Within HSEsol, CdPbSeTe (P3m1) is found to have a calculated band gap of 1.22 eV.
Within PET-OMat-S (machine-learned potential), tetragonal Li3PS4 (I-42m) (+2% uniaxial strain along [110], other dimensions held) (remark: without LO-TO splitting) is found to have a top optical phonon of 513 cm⁻¹.
Within DFT (r2SCAN), B2 CoFe (Pm-3m) is found to have a net moment of 2.42 μB per atom. As measured, it has a saturation moment per atom of 2.42 μB (magnetization).
Within SevenNet-0 (machine-learned potential), Zn2GeSiN4 (Pc) (remark: without LO-TO splitting) is found to have a top optical phonon of 816 cm⁻¹.